DFT results

Compound & Space group & System & Method & Result \\
\hline
BeCN2 & #122 & - & DD-r2SCANH & excess of the least direct gap over the band gap by DD-r2SCANH 0.05 eV \\
SnSc2Rb2Se5 & #11 & gap: HSE06, wavelength: 589, thickness: 500 & r2SCAN+rVV10 & computed Kane energy of the transition across the least direct gap 0.43 eV \\
NaNbO3 & Pnma & - & PBE & net moment 0.00 μB/atom \\
La2MnAlO6 & P21/c & u: 7.5, double counting: following, kelvin: 600 & PBEsol+DMFT at 600 K with U = 7.5 eV & magnetic ions' share of the states at the poorer edge of the gap by DMFT, taken as 0 if there is no gap or a wide band sets it 68 % \\
Ba2SrWO6 & R3 & - & HSE06 & computed least direct gap 4.81 eV \\
ZrNCl & R-3m & - & r2SCAN+rVV10 & bulk modulus 55 GPa \\
TcTaTe4 & #7 & - & r2SCAN with spin-orbit coupling & spin splitting at the valence edge in r2SCAN 117 meV; Rashba coefficient of the valence edge in r2SCAN 0.37 eV Å; share of the valence edge's spins on one axis in r2SCAN 100 %; overall share of the valence edge's spins on one axis in r2SCAN 100 %; spin splitting at the conduction edge in r2SCAN 2 meV \\
AlLiSiI3Br5 & #198 & - & r2SCAN & net moment 0.00 μB/atom \\
η-Ta2N3 & - & - & PBE & volume 10.1 Å³/atom \\
CsTlHfO3 & I4mm & - & r2SCAN & energy of formation -2.46 eV/atom \\
Mg(OH)2·H2O & #5 & - & vdW-DF-cx & volume 8.0 Å³/atom \\
ordered Hg0.5Cd0.5O & #12 & - & a Pourbaix diagram (r2SCAN, with tabulated energies of ions and oxides) & largest share of its atoms other than O and H that dissolve or leave as gas at pH 1 from −0.7 to 0.7 V 100 %; volume of the solids with oxygen that it turns into where it is least stable at pH 1 from −0.7 to 0.7 V, over its own 0.0; largest driving force to decompose in water at pH 1 from −0.7 to 0.7 V 1.16 eV per atom \\